Simulation summary

| crystal | space group | method | remark | result | expt. |
|---|---|---|---|---|---|
| FeCaNaF₆ | No. 149 | r2SCAN+U | - | maximum local moment m_max 4.13 μB; μ0M 0.00 T; energy of the lowest non-ferromagnetic order relative to the ferromagnetic state -1 meV per magnetic atom | - |
| FeMoO4 | I41md | r2SCAN+U | - | maximum local moment m_max 3.97 μB; μ0M 0.00 T; energy of the lowest non-ferromagnetic order relative to the ferromagnetic state -105 meV per magnetic atom | - |
| V₃SeCl₇ | No. 156 | r2SCAN+U+rVV10 | - | maximum local moment m_max 1.78 μB; μ0M 0.00 T; energy of the lowest non-ferromagnetic order relative to the ferromagnetic state -1 meV per magnetic atom | - |
| VF₂ (vanadium(II) fluoride) | No. 60 | r2SCAN+U+rVV10 | - | maximum local moment m_max 2.27 μB; μ0M 0.00 T; energy of the lowest non-ferromagnetic order relative to the ferromagnetic state -13.1 meV per magnetic atom | - |
| filled skutterudite Fe₄LaSb₁₂ | - | DFT (r2SCAN) | - | maximum local moment m_max 1.13 μB; μ0M 0.00 T; absolute DOS spin polarization at EF 0.0 %; energy of the lowest non-ferromagnetic order relative to the ferromagnetic state -16 meV per magnetic atom | - |
| EuCr2Si2B | P4/mmm | DFT (PBE) | - | maximum local moment m_max 6.45 μB; μ0M 0.78 T; absolute DOS spin polarization at EF 16 % | - |
| Cr₂CoO₈ | No. 2 | r2SCAN+U | - | maximum local moment m_max 0.87 μB; μ0M 0.00 T; energy of the lowest non-ferromagnetic order relative to the ferromagnetic state -3 meV per magnetic atom | - |
| CrMgF₆ | No. 148 | DFT (r2SCAN) | - | maximum local moment m_max 1.62 μB; μ0M 0.24 T; energy of the lowest non-ferromagnetic order relative to the ferromagnetic state 1 meV per magnetic atom | - |
| Fe4F11 | P1 | r2SCAN+U | - | maximum local moment m_max 4.04 μB; μ0M 0.05 T; energy of the lowest non-ferromagnetic order relative to the ferromagnetic state -100 meV per magnetic atom | - |
| TiSCl | Pmmn | HSE06+D3 | - | maximum local moment m_max 0.75 μB; μ0M 0.00 T | - |
| KFeTe2 | C2/c | DFT (r2SCAN) | - | maximum local moment m_max 3.33 μB; μ0M 0.00 T; energy of the lowest non-ferromagnetic order relative to the ferromagnetic state -343 meV per magnetic atom | - |
| NiLi₂GeO₄ | No. 31 | r2SCAN+U | - | maximum local moment m_max 1.66 μB; μ0M 0.00 T; energy of the lowest non-ferromagnetic order relative to the ferromagnetic state -6 meV per magnetic atom | - |
| BaNiF₄ (barium nickel fluoride) | No. 36 | r2SCAN+U | - | maximum local moment m_max 1.73 μB; μ0M 0.00 T; energy of the lowest non-ferromagnetic order relative to the ferromagnetic state -31 meV per magnetic atom | ordered moment 1.96 μB (for Ni, 4.2 K, powder neutron diffraction) |
| Rh₂UGe₂ | No. 129 | DFT (r2SCAN) | - | maximum local moment m_max 2.45 μB; μ0M 0.00 T; absolute DOS spin polarization at EF 0.0 %; energy of the lowest non-ferromagnetic order relative to the ferromagnetic state -32 meV per magnetic atom | - |
| VNa₂F₆ | No. 162 | r2SCAN+U | the magnetic order is undecided | maximum local moment m_max 0.79 μB; μ0M 0.10 T; energy of the lowest non-ferromagnetic order relative to the ferromagnetic state 0.0 meV per magnetic atom | - |
| CePt3Cr4O12 | Im-3 | r2SCAN+U | - | maximum local moment m_max 2.38 μB; μ0M 0.56 T; absolute DOS spin polarization at EF 92 %; energy of the lowest non-ferromagnetic order relative to the ferromagnetic state 15 meV per magnetic atom | - |
| TcNiF₆ | No. 87 | r2SCAN+U | - | maximum local moment m_max 1.77 μB; μ0M 0.51 T; energy of the lowest non-ferromagnetic order relative to the ferromagnetic state 1 meV per magnetic atom | - |
| RbMnCrTe2 | I-4m2 | DFT (r2SCAN) | - | maximum local moment m_max 4.17 μB; μ0M 0.00 T; energy of the lowest non-ferromagnetic order relative to the ferromagnetic state -425 meV per magnetic atom | - |
| Ca2Mn5Ga3 | I4/mmm | DFT (r2SCAN) | the magnetic order is undecided | maximum local moment m_max 3.84 μB; μ0M 0.71 T; absolute DOS spin polarization at EF 14 %; energy of the lowest non-ferromagnetic order relative to the ferromagnetic state -95.5 meV per magnetic atom | - |
| cubic perovskite rubidium manganese trichloride | - | r2SCAN+U | - | maximum local moment m_max 4.47 μB; μ0M 0.00 T; energy of the lowest non-ferromagnetic order relative to the ferromagnetic state -39 meV per magnetic atom | RbMnCl3 (phase not stated): ordered moment 4.2 μB (for Mn, 4.2 K, from (102) magnetic line, neutron diffraction) |
| Cu₃Mn₇Li₃P₇ | No. 8 | DFT (r2SCAN) | - | maximum local moment m_max 3.74 μB; μ0M 0.00 T; absolute DOS spin polarization at EF 0.0 % | - |
| NiBaO₂ | No. 11 | r2SCAN+U | - | maximum local moment m_max 1.56 μB; μ0M 0.35 T | - |
| CuSrF₆ | No. 166 | DFT (r2SCAN) | the magnetic order is undecided | maximum local moment m_max 0.66 μB; μ0M 0.12 T; absolute DOS spin polarization at EF 100 %; energy of the lowest non-ferromagnetic order relative to the ferromagnetic state 1 meV per magnetic atom | - |
| Li7CuFe2O10 | P-1 | r2SCAN+U | - | maximum local moment m_max 2.62 μB; μ0M 0.00 T; energy of the lowest non-ferromagnetic order relative to the ferromagnetic state -6 meV per magnetic atom | - |
| FeCuF₆ | No. 14 | r2SCAN+U | - | maximum local moment m_max 4.00 μB; μ0M 0.36 T; energy of the lowest non-ferromagnetic order relative to the ferromagnetic state -215 meV per magnetic atom | - |
| Fe11O16 | P2/m | r2SCAN+U | - | maximum local moment m_max 3.97 μB; μ0M 0.55 T; energy of the lowest non-ferromagnetic order relative to the ferromagnetic state -249 meV per magnetic atom | - |
| CoBa₂SbO₆ | No. 12 | r2SCAN+U | - | maximum local moment m_max 2.99 μB; μ0M 0.00 T; energy of the lowest non-ferromagnetic order relative to the ferromagnetic state -23 meV per magnetic atom | - |
| AuFeRb₂F₆ | No. 12 | r2SCAN+U | - | maximum local moment m_max 4.03 μB; μ0M 0.00 T; energy of the lowest non-ferromagnetic order relative to the ferromagnetic state -4.6 meV per magnetic atom | - |
| 12R-FeLiRb₂F₆ | - | r2SCAN+U | the magnetic order is undecided | maximum local moment m_max 4.10 μB; μ0M 0.00 T; energy of the lowest non-ferromagnetic order relative to the ferromagnetic state 0.0 meV per magnetic atom | - |
| cubic quadruple perovskite Mn₇PrO₁₂ | - | DFT (r2SCAN) | 4f moments left out | maximum local moment m_max 3.42 μB; μ0M 1.58 T; absolute DOS spin polarization at EF 100 %; energy of the lowest non-ferromagnetic order relative to the ferromagnetic state 6 meV per magnetic atom | - |
| Co₅Y₃ | No. 63 | DFT (PBE) | - | maximum local moment m_max 1.39 μB; μ0M 0.00 T; absolute DOS spin polarization at EF 0.0 %; energy of the lowest non-ferromagnetic order relative to the ferromagnetic state -5 meV per magnetic atom | - |
| Eu3PI3 | R-3c | r2SCAN+rVV10 | - | maximum local moment m_max 6.87 μB; μ0M 1.01 T; energy of the lowest non-ferromagnetic order relative to the ferromagnetic state 2 meV per magnetic atom | - |